Calculated properties

WTiTe4 (P-6m2) by rev-vdW-DF2 → calculated band gap 0.00 eV
CaGa2 (P63/mmc), at 1 GPa by PET-MAD-S 1.6 (machine-learned potential) → cell volume per atom 20.8 Å^3/atom
SnPtS2Se2 (Pm) by PBE+D3(BJ) (remark: doubtful) → orientationally averaged electronic relative permittivity εr,∞ 16.58, orientationally averaged refractive index in the long-wavelength limit 4.072
Sn6SSe3Te2 (C2/m), -1.2% biaxial strain in the (001) plane by PET-OMat-S (machine-learned potential) → cell volume per atom 28.6 Å^3/atom
perovskite CsCaF3, -1% biaxial strain in the (001) plane by PBE0@PBE → calculated band gap 10.31 eV
W3MoO12 (Cm), at 5 GPa by CHGNet 0.3.0 (machine-learned potential) → cell volume per atom 14.1 Å^3/atom
cuprite (Cu2O) by PBE → B0 111 GPa [experimental value: bulk modulus = 105.7 GPa (Cu2O type, 293 K, adiabatic, Hill average from single-crystal elastic constants, ultrasonic pulse)]
TaZrC2 (P4/nmm) by PBE (remark: doubtful: it includes the strain energy of another functional's geometry) → formation energy from the elements -0.80 eV atom⁻¹
HfTiSe4 (Pc) by PET-MAD-S 1.6 (machine-learned potential) → cell volume per atom 21.7 Å^3/atom
W5S6Se4 (Cm), -2.4% biaxial strain in the (001) plane, other dimensions held by GFN1-xTB (tight binding) → direction-averaged hole mass mh (harmonic mean) 0.601 m₀, strain-induced change in total energy 11.18 meV atom⁻¹, average in-plane stress (tensile positive) -4.607 GPa
Si3C (P3m1), +2.4% biaxial strain in the (0001) plane by r²SCAN → cell length a 3.502 Å, unit-cell parameter c 17.69 Å, crystal density 2.552 g/cm3, mean distance to the closest neighbouring atom 2.060 Å, shortest bond length from Si to its first coordination sphere 1.926 Å, first-shell Si bond distance (max.) 2.353 Å
ZnB12C2 (R-3m) by PET-OMAD-S (machine-learned potential) → elastic stiffness coefficient c44 135.8 GPa, Hill-averaged Poisson ratio 0.134, longitudinal wave speed cL in a polycrystal 12.00 km/s, aggregate shear-wave velocity VS 7.798 km/s, θD^el 1289 K
Cu2GaAlO4 (P-3m1), on the lattice of Cu2InAlO4 by HSE06 → calculated direct band gap 3.401 eV
Pb2SSe, sheet by PBEsol → lowest ω_opt(Γ) (< 0 if imaginary) 17.55 cm⁻¹
InGa2BAs4 (P3m1) by PBE → cell volume per atom 22.6 Å^3/atom
CuZnS2 (C2/m) by PET-OMat-S (machine-learned potential) → cell volume per atom 17.1 Å^3/atom
HfTiV2N4 (P2/m) by SevenNet-l3i5 (machine-learned potential) → formation energy from the elements -1.41 eV atom⁻¹
TiS3 (P21/m) by PBE+D3(BJ) → B0 47 GPa
zinc-blende CuBr, -1% biaxial strain in the (111) plane by HSEsol → calculated band gap 2.02 eV [experimental value: unstrained CuBr (F-43m): band gap = 3.0 eV (approximate)]
cubic perovskite BaTiO3 by r²SCAN (remark: doubtful: it includes the strain energy of another functional's geometry) → relative energy E_rel (reference: P4mm structure) 4.16 meV atom⁻¹
β-Si3N4 (P63/m), -1% uniaxial strain along [0001] by HSE06 → calculated band gap 6.01 eV [experimental value: unstrained Si3N4 (amorphous): band gap = 5.0 eV (approximate value)]
BaSi2 (P6/mmm) by PBEsol → cell length a 4.091 Å, unit-cell parameter c 5.003 Å, crystal density 4.431 g/cm3, mean distance to the closest neighbouring atom 2.721 Å [experimental value: a = 4.39, c = 4.83 Å (diffraction); BaSi2 (orthorhombic BaSi2 type, Pnma): density = 3.54 g/cm³]
Ge3Si (P3m1) by PBE → cell volume per atom 23.0 Å^3/atom
MgZnO2 (Pmc21), +3% uniaxial strain along [100], other dimensions held by rigid-ion Morse (force field) (remark: without LO-TO splitting) → highest optical phonon frequency at Γ 615 cm⁻¹
In2GaAlN4 (Pm) by PBE → average electron effective mass 0.09 m₀
Bi2InSb3S9, sheet by HSE06@PBE (remark: doubtful) → electron affinity (EA) 4.65 eV
ZrTaCoSi2 (I-4m2) by PET-OMat-S (machine-learned potential) → cell volume per atom 15.8 Å^3/atom
BaZrO3 (P4mm), on the lattice of PbZrO3 by HSE06@PBE → calculated band gap 4.97 eV [experimental value: unstrained BaZrO3 (perovskite, Pm-3m): band gap = 5.0 eV (powder, optical spectroscopy)]
MgCdZn3O5 (R3m), +3% biaxial strain in the (10-10) plane by SevenNet-l3i5+D3(BJ) (machine-learned potential) → strain-induced change in total energy 12.04 meV atom⁻¹, average in-plane stress (tensile positive) 4.996 GPa
V3CoP4O16 (Pm) by PBE+U → net magnetization 0.08 μ_B/atom
MnTe (P63/mmc), -1% uniaxial strain along [11-20] by PBEsol (remark: not the ground state; doubtful) → unit-cell parameter c 5.690 Å, mean distance to the closest neighbouring atom 2.760 Å, shortest bond length from Te to its first coordination sphere 2.760 Å, first-shell Te bond distance (max.) 2.772 Å [experimental value: unstrained MnTe (P63/mmc): a = 4.116, c = 6.661 Å (polycrystal, 4 K, neutron powder diffraction)]
L10 PtFe (P4/mmm) by revTPSS (remark: not the ground state) → net magnetization 0.00 μ_B/atom [experimental value: net moment = 1.7 μB/atom]